Simulation summary

Ca3Pt4Si2 in C2/m, neutral Pt vacancy (9-fold site), 27-atom cell, from the pure elements by SCAN+rVV10 (remark: doubtful: it includes the strain energy of another functional's geometry) => formation energy 1.93 eV
RhClI2 in C2/m, sheet, 1 layer by HSE12s (remark: doubtful) => mean electron effective mass 1.90 electron masses
Nb4CrN5 in I4/m, (001) surface, 4.3 Å film by DFT-r2SCAN => mean distance to the nearest neighbour 2.116 Å, distance between the film's outermost nuclei 2.610 Å, shortest distance between two atoms 2.104 Å
Ga₂AlB₂P₅(010) surface in Cm, no. 8, slab thickness = 7.1 Å by HISS => calculated smallest direct gap 2.105 eV
Al₈C₃N₄ in R-3m, no. 166, Cu_Al (next to 1 C and 3 N), sublattice concentration 1/24 by DFT-r2SCAN => density of states within about 0.4 eV of the Fermi level 0.163 states/eV per atom, spin polarisation near the Fermi level -23.53 %, net spin moment of the cell 1.505 μB, largest spin moment on one atom 0.469 μB
Ti5Ge in Cmmm, (010) surface, 6.4 Å film by DFT-r2SCAN => mean distance to the nearest neighbour 2.748 Å, distance between the film's outermost nuclei 3.934 Å, shortest distance between two atoms 2.746 Å
W₃CoNiAl₃ in P-62c, no. 190 by DFT-PBEsol => volume 14.2 Å³ per atom
CaPtGe in P21/c by DFT-r2SCAN => volume 20.7 Å³ per atom [measured: CaPtGe (Pnma): volume = 19.59 Å³/atom (diffraction)]